compound	space group	case	functional	remark	result	observed
LaPt2Cu2	P4/mmm	-	PBEsol	-	cell volume per atom 18.1 A^3/atom	-
half-Heusler ScPtSb	F-43m	-3% biaxial strain in the (110) plane	r2SCAN	-	strain-induced change in total energy 30.23 meV/atom; average in-plane stress (σ_xx + σ_yy)/2 (tensile > 0) -7.927 GPa	-
Ba2AgP	R3m	-	PET-MAD-S 1.6+D3(BJ) (machine-learned potential)	-	bulk elastic modulus 28 GPa	-
Y2AsO2	I4/mmm	-	WC	-	computed E_gap 0.00 eV	-
In2TlAl2Sb5	Imm2	3 GPa	rMS-RPBEl	-	computed E_gap 0.23 eV	-
La6As2SbP3	C2/m	-	HSE06	-	density of states within about 0.4 eV of the Fermi energy 0.078 states/eV per atom	-
SrSe4	C2/c	-	HISS	doubtful: this method may have relaxed the cell to another structure than the given one	lowest zone-centre optic mode frequency (negative when imaginary) 12.61 cm^-1	-
InGaO3	R3c	under biaxial strain of +0.75% in the (0001) plane	PBEsol	-	cell volume per atom 11.1 A^3/atom	unstrained InGaO3 (P63/mmc): volume 11.42 Å³/atom (diffraction)